LiTaSe2 (P-6m2)
functional: DFT-r2SCAN
volume per atom: 19.6 Å³ per atom

yttrium monoantimonide (YSb) (P6₃/mmc, No. 194)
functional: r²SCAN+rVV10
volume per atom: 30.4 Å³ per atom
experiment: YSb (Fm-3m): volume = 29.28 Å³/atom (diffraction)

KNaTe (P6₃/mmc, No. 194)
functional: DFT-r2SCAN
volume per atom: 33.6 Å³ per atom
experiment: KNaTe (Pnma): volume = 33.78 Å³/atom (diffraction)

LiAlH4 (I-4)
functional: DFT-r2SCAN
volume per atom: 15.3 Å³ per atom
experiment: LiAlH4 (P21/c): volume = 11.47 Å³/atom (diffraction)

Li₂Ni₃Si (P6₃/mmc, No. 194)
functional: DFT-r2SCAN
volume per atom: 12.0 Å³ per atom

KO₆SbTl₂ (C2/m, No. 12)
functional: rev-vdW-DF2
volume per atom: 18.4 Å³ per atom

LaMo₄P₁₂ (Im-3, No. 204)
functional: DFT-PBE
volume per atom: 17.4 Å³ per atom

CrO₆Rb₃Sc₂ (C2/m, No. 12)
functional: DFT-r2SCAN
volume per atom: 14.1 Å³ per atom

Cd3P2 (Pn-3m)
functional: r²SCAN+rVV10
volume per atom: 23.4 Å³ per atom
experiment: volume = 22.25 Å³/atom (diffraction)

KPbO2 (R-3m)
functional: r²SCAN+rVV10
volume per atom: 16.8 Å³ per atom
experiment: KPbO2 (P-1): volume = 17.58 Å³/atom (diffraction)

MnCrOs2O5F3 (Pmn21)
functional: DFT-r2SCAN
volume per atom: 11.2 Å³ per atom

H₃Ni₄ (Pm-3m, No. 221)
functional: DFT-PBE
volume per atom: 7.1 Å³ per atom

FeMg₂O₆Ta (R3, No. 146)
functional: r²SCAN+U
volume per atom: 10.6 Å³ per atom

MnCuP (F-43m)
functional: r²SCAN+rVV10
volume per atom: 14.4 Å³ per atom

CrLiO₄P (Pnma, No. 62)
functional: r²SCAN+U
volume per atom: 10.6 Å³ per atom

zirconium oxide sulfide (ZrOS) (P3m1, No. 156)
functional: HSE06+D3
volume per atom: 16.1 Å³ per atom
experiment: ZrOS (P213): volume = 15.40 Å³/atom (diffraction)

AgCsF₆Pd₂ (Pmn2₁, No. 31)
functional: DFT-r2SCAN
volume per atom: 15.5 Å³ per atom

C₂NiSc (Amm2, No. 38)
functional: DFT-r2SCAN
volume per atom: 10.6 Å³ per atom

BeIr₂Si (P4/mmm, No. 123)
functional: DFT-r2SCAN
volume per atom: 11.8 Å³ per atom

Fe₅Na₄O₁₀ (C2/m, No. 12)
functional: r²SCAN+U
volume per atom: 11.1 Å³ per atom

KCu4S3 (P4/mmm)
functional: DFT-r2SCAN
volume per atom: 17.3 Å³ per atom

CoNi₈Y₃ (R-3m, No. 166)
functional: DFT-r2SCAN
volume per atom: 14.2 Å³ per atom

TiV2Cl6 (P-31c)
functional: r²SCAN+U+rVV10
volume per atom: 22.1 Å³ per atom

TeOF2 (P21)
functional: r²SCAN+rVV10
volume per atom: 15.3 Å³ per atom
experiment: volume = 15.07 Å³/atom (diffraction)